Within GGA-PBE, the strontium scandium niobium selenide Sr₄ScNbSe₈ (space group #12) (under an applied pressure of 6 GPa) is found to have a mean atomic volume of 26.3 A^3/atom.
alpha-NaFeO2-type BiKS₂ (P2/m site ordering, fraction of unlike pairs = 50%) was studied in MACE-MPA-0+D3(BJ) (machine-learned potential), where its mean atomic volume equals 26.6 A^3/atom. As measured, BiKS2 (R-3m) has a volume of 27.18 Å³/atom (293 K, diffraction).
Ga2SbAs (space group P3m1) was studied in MACE-MPA-0 (machine-learned potential), where its mean atomic volume equals 26.9 A^3/atom.
the strontium calcium oxide SrCaO₂ (space group #123) was studied in rigid-ion Morse (force field), where its mean atomic volume equals 15.3 A^3/atom.
Within GGA-PBEsol, the cadmium tin arsenide CdSnAs₂ (space group #115) is found to have a mean atomic volume of 28.0 A^3/atom.
Within GGA-PBE, the potassium hafnium molybdenum oxide K₂HfMoO₆ (space group #123) is found to have a mean atomic volume of 13.4 A^3/atom.
Within GGA-PBEsol, the cadmium mercury zinc telluride Cd₂Hg₂ZnTe₅ (space group #160) is found to have a mean atomic volume of 33.9 A^3/atom.
Within GGA-PBE, intermetallic ZrHfCu₂ (space group #51) is found to have a mean atomic volume of 17.4 A^3/atom.
Zn5Se2Te3 (space group Cm) was studied in GGA-PBE, where its mean atomic volume equals 27.0 A^3/atom.
Within LDA, cubic HfPbO₃ is found to have a mean atomic volume of 13.4 A^3/atom. Measurements on HfPbO3 (Pbam) find a volume of 13.97 Å³/atom (diffraction).
Within GGA-PBE, Ge₃SiO₈ (space group #5) ((010) in-plane biaxial strain of -0.8%) is found to have a mean atomic volume of 15.4 A^3/atom.
the indium gallium nitride InGaN₂ (space group #8) (uniaxial strain ∥ [001]: -1.5%) was studied in GGA-PBEsol, where its mean atomic volume equals 13.2 A^3/atom.
Ga₅N₂As₃ (space group #5) ((100) in-plane biaxial strain of -2%) was studied in PET-OMat-S (machine-learned potential), where its mean atomic volume equals 17.5 A^3/atom.
Within LDA, the tin oxide SnO₂ (space group #180) (under an applied pressure of 6 GPa) is found to have a mean atomic volume of 17.6 A^3/atom. In experiments on SnO2 (P42/mnm) at ambient pressure, the volume is 11.97 Å³/atom (diffraction).
the hafnium tungsten molybdenum nitride HfW₂MoN₄ (space group #187) was studied in SevenNet-l3i5 (machine-learned potential), where its mean atomic volume equals 10.6 A^3/atom.
Within SevenNet-0 (machine-learned potential), NbTaAsP (space group #44) (under an applied pressure of 7.5 GPa) is found to have a mean atomic volume of 16.3 A^3/atom.